DFT results

EAM (force field) gives PtAlCu2 (space group No. 119) (remark: without LO-TO splitting) a top zone-centre optical mode of 304 cm-1.

DFT (PBE) predicts that antifluorite sodium oxide has a Poisson's ratio (Voigt–Reuss–Hill average) of 0.227, a vL (polycrystal) of 6.043 km/s, a transverse elastic wave velocity in the polycrystal of 3.594 km/s and a θD^el of 484.8 K.

B3LYP predicts that wurtzite boron phosphide (at 8 GPa) has a computed minimum direct band gap of 4.306 eV. Experiment gives BP (F-43m) a smallest direct gap of 4.25 eV (film, photo- and electroreflectance).

DFT-LDA gives BaGaSnH (space group No. 156) a computed energy gap of 0.20 eV.

DFT (PBEsol) predicts that Cs2IBr (space group P4/mmm) has a transverse elastic wave velocity in the polycrystal of 1.357 km/s and a θD^el of 128.6 K.

DFT (PBE) predicts that WV2Ru (space group Fm-3m) has an enthalpy of formation of -0.19 eV per atom.

DFT (PBE) predicts that B4AsN3 (space group No. 215) (remark: doubtful: it includes the strain energy of another functional's geometry) has an alloy formation enthalpy from the F-43m parent compounds BN and BAs of 666.4 meV per atom.

DFT (PBEsol) predicts that strontium subnitride (space group No. 166) has a volume per atom of 28.7 A^3/atom.

DFT-LDA predicts that hexagonal InGaO3 (space group P63/mmc) (+0.8% uniaxial strain along [0001]) has a computed minimum direct band gap of 1.683 eV. Experiment gives unstrained InGaO3 (β-Ga2O3 type, C2/m) a band gap of 3.3 eV (approximate).

SevenNet-0 (machine-learned potential) gives AuBaAs (space group P-6m2) a frequency of the lowest Γ-point optical mode (negative values denote imaginary frequencies) of 54.72 cm-1.

DFT (PBE) predicts that AlBN2 (space group No. 115) (-2% biaxial strain in the (110) plane) has a me* of 0.43 m_e.

rSCAN gives zinc-blende cadmium sulfide (at 0.5 GPa) a volume per atom of 25.0 A^3/atom. Measurements on CdS (F-43m) at ambient pressure find a volume of 24.81 Å³/atom (diffraction).